Q: What does DFT (r2SCAN) give for a neutral vacant Pt site (site 1 of 3) in tetragonal La₂ScPt₄Al₃ [P4̄m2] (30-atom cell)?
A: The mean outward shift of the defect site's first shell of neighbours is -0.150 Å and the largest shift of a host atom is 0.172 Å.

Q: What does r²SCAN+SOC give for substitutional Ga on the Al site in triclinic MgAu₈Al₂ [P1̄] (1 in 6)?
A: The density of states within about 0.4 eV of the Fermi level is 0.239 states/eV per atom.

Q: What does DFT (r2SCAN) give for α-NiMoO₄?
A: The lattice constant a is 9.561 Å, the lattice constant b is 8.746 Å, the lattice constant c is 7.634 Å and the β of the conventional cell is 114.0 °.
In experiments on NiMoO4 (C2/m), a = 9.592, b = 8.755, c = 7.655 Å (powder, X-ray diffraction, on the paper's own axes).

Task: estimate the B3PW91 result for substitutional Bi on the Sb site (site 2 of 3) in tetragonal In₅AlSb₆ [P4̄m2] (1 in 24).
Answer: calculated widest gap near the Fermi level 0.581 eV and calculated gap between filled and empty levels 0.581 eV

Task: estimate the r²SCAN+D3(BJ) result for substitutional Ga on the Ge site in tetragonal Y₂GeMoO₈ [I4̄] (1 in 4).
Answer: substitution energy 2.23 eV

Q: What does DFT-PBEsol give for substitutional Cl on the Br site in cubic Fr₂LaAgBr₆ [Fm3̄m] (1 in 18)?
A: The substitution energy is -0.29 eV.

Task: estimate the DFT (r2SCAN) result for a neutral Ru-on-Cu antisite (site 3 of 3) in Ti6RuCu5 [Cm] (36-atom cell).
Answer: density of states within about 0.4 eV of the Fermi level 0.774 states/eV per atom

Q: What does r²SCAN+SOC give for a (100) slab of tetragonal YNi₄Sn₆ [I4̄2m] (10.1 Å film)?
A: The density of states within about 0.2 eV of the Fermi level is 0.545 states/eV per atom.

Q: What does DFT (r2SCAN) give for a (110) slab of tetragonal Ti₂RuNiSb₂ [I4̄2d] (6.3 Å film)?
A: The ionization energy is 4.19 eV.

Q: What does r²SCAN-L give for substitutional In on the Al site in tetragonal Y₂Cu₄AlGe₃ [P4̄m2] (1 in 4)?
A: The density of states within about 0.4 eV of the Fermi level is 0.327 states/eV per atom.

Q: What does DFT (r2SCAN) give for tetragonal BaSiN₂ [I4̄2d]?
A: The calculated band gap is 2.57 eV.
In the lab, BaSiN2 (Cmce) shows a band gap of 4.1 eV (powder, diffuse reflectance).

Q: What does DFT-PBEsol give for tetragonal CdSiSb₂ [I4̄2d]?
A: The lowest optical phonon at the zone centre (negative if imaginary) is 34.24 cm⁻¹.

Task: estimate the hybrid DFT (HSE06) result for monoclinic Mg₂Ni₁₀AsP₃ [C2].
Answer: density of states within about 0.4 eV of the Fermi level 0.371 states/eV per atom and energy of mixing from MgNi5P2 and MgNi5As2 in the Immm structure 3.132 meV/atom

Q: What does DFT-PBEsol give for a (100) slab of tetragonal CaMgGe [P4/nmm] (13.1 Å film)?
A: The ionization energy is 3.25 eV.

Task: estimate the DFT (r2SCAN) result for Cr substituting for Si in Ag2ZnSiO4 [Pc] (1 in 4).
Answer: net spin moment of the cell 1.991 μB and largest spin moment on one atom 1.595 μB

Q: What does BEEF-vdW give for a neutral vacant La site (site 1 of 2) in monoclinic La₂ScZrAs₄ [P2/m] (32-atom cell)?
A: The density of states within about 0.4 eV of the Fermi level is 0.218 states/eV per atom.

Task: estimate the r²SCAN+SOC result for a (101̄0) slab of hexagonal CaLa₂Ag₆ [P6/mmm] (14.3 Å film).
Answer: density of states within about 0.2 eV of the Fermi level 0.704 states/eV per atom

Q: What does optB88-vdW give for a neutral As vacancy (site 2 of 2) in GaAl5As2Sb4 [P3m1] (48-atom cell) (remark: doubtful: the moment doesn't fit the electron count, so bands are partly filled on this k-mesh)?
A: The net spin moment of the cell is 0.680 μB and the largest spin moment on one atom is 0.036 μB.

Q: What does DFT (r2SCAN) give for a neutral vacant Ge site (site 3 of 4) in orthorhombic ordered Sn₀.₀₆₂₅Si₀.₄₃₇₅Ge₀.₅ [Amm2] (32-atom cell, from the pure elements)?
A: The formation energy is 2.81 eV.

Task: estimate the MS-PBEl result for substitutional Co on the Cu site in monoclinic Cu₂Al₂SSe₃ [C2] (25% Co).
Answer: net spin moment of the cell 2 μB and largest spin moment on one atom 1.826 μB

Task: estimate the DFT (r2SCAN) result for PrRh2Si2 [I4/mmm].
Answer: magnetic moment 0.48 μB per atom

Q: What does optB88-vdW give for substitutional Ga on the Al site (next to 6 Ni) in trigonal Pt₂Ni₂Cu₂Al₉ [P3̄m1] (1 in 27) (remark: doubtful: it includes the strain energy of another functional's geometry)?
A: The substitution energy is 0.55 eV.

Task: estimate the SG4 result for a (101̄1) slab of rhombohedral Sc₄Co₂Cu [R3̄m] (11.2 Å film).
Answer: work function 2.98 eV

Task: estimate the DFT-PBEsol result for substitutional Cd on the Ca site in monoclinic CaLaN₄ [C2] (1 in 4).
Answer: density of states within about 0.4 eV of the Fermi level 0.478 states/eV per atom